{"compound": "PbLi2GeS4", "space_group": "I-42m", "method": "HSE06", "calculated E_g^dir [eV]": 3.10}
{"compound": "Au3I2Cl", "space_group": "Cmme", "method": "HSE06", "calculated E_g^dir [eV]": 2.56}
{"compound": "LaCoO3", "space_group": "P-1", "method": "HSE06", "calculated E_g^dir [eV]": 2.63, "density [g/cc]": 7.21, "measured": "LaCoO3 (R-3c): density 7280 kg/m³, or 7.28 g/cm³ (298 K, theoretical density from lattice constants); LaCoO3 (rhombohedral distorted perovskite, R-3c): band gap 0.6 eV"}
{"compound": "RbTl2SbF6", "space_group": "Fm-3m", "method": "HSE06", "calculated E_g^dir [eV]": 3.28}
{"compound": "GaRbF4", "space_group": "P4/mbm", "method": "HSEsol", "calculated E_g^dir [eV]": 8.17, "density [g/cc]": 4.40, "formation energy ΔE_cp relative to the most competing phases [meV atom⁻¹]": -15}
{"compound": "corundum (alumina)", "method": "HSE06", "calculated E_g^dir [eV]": 8.16, "density [g/cc]": 4.00, "formation energy ΔE_cp relative to the most competing phases [meV atom⁻¹]": -342, "measured": "band gap 8.8 eV (α, direct), density 3.99 g/cm³ (hexagonal, 298 K)"}
{"compound": "barium copper sulfur fluoride (BaCuSF)", "space_group": "P4/nmm", "method": "HSE06", "calculated E_g^dir [eV]": 2.76, "measured": "band gap 3.2 eV (298 K, bulk sample, undoped)"}
{"compound": "copper(I) bromide (CuBr)", "space_group": "P6222", "method": "HSE06", "calculated E_g^dir [eV]": 2.13, "measured": "CuBr (cubic, F-43m): band gap 2.94 eV (300 K, direct)"}
{"compound": "LaPb2ClF6", "space_group": "R3m", "method": "r²SCANh", "calculated E_g^dir [eV]": 4.93, "density [g/cc]": 6.70, "formation energy ΔE_cp relative to the most competing phases [meV atom⁻¹]": 57}
{"compound": "VMnLi2F6", "space_group": "P2/c", "method": "r²SCAN+U", "calculated E_g^dir [eV]": 2.82}
{"compound": "Be8K5Rb3O12", "space_group": "Pm", "method": "r²SCAN+rVV10", "calculated E_g^dir [eV]": 2.74}
{"compound": "BaTa2O11As2", "space_group": "R-3m", "method": "HSE06", "calculated E_g^dir [eV]": 4.42}
{"compound": "Be2PN3", "space_group": "Imm2", "system": "no spin", "method": "PBE", "calculated E_g^dir [eV]": 2.69}
{"compound": "LiNbO3-type FeInO3", "space_group": "R3c", "method": "HSE06", "calculated E_g^dir [eV]": 3.79, "density [g/cc]": 6.45}
{"compound": "Sr2CaF6", "space_group": "Immm", "method": "r²SCAN0", "calculated E_g^dir [eV]": 10.36, "density [g/cc]": 4.03, "formation energy ΔE_cp relative to the most competing phases [meV atom⁻¹]": 12}
{"compound": "ordered Mg0.25Hg0.75Se", "space_group": "P-43m", "method": "HSE06", "calculated E_g^dir [eV]": 0.76}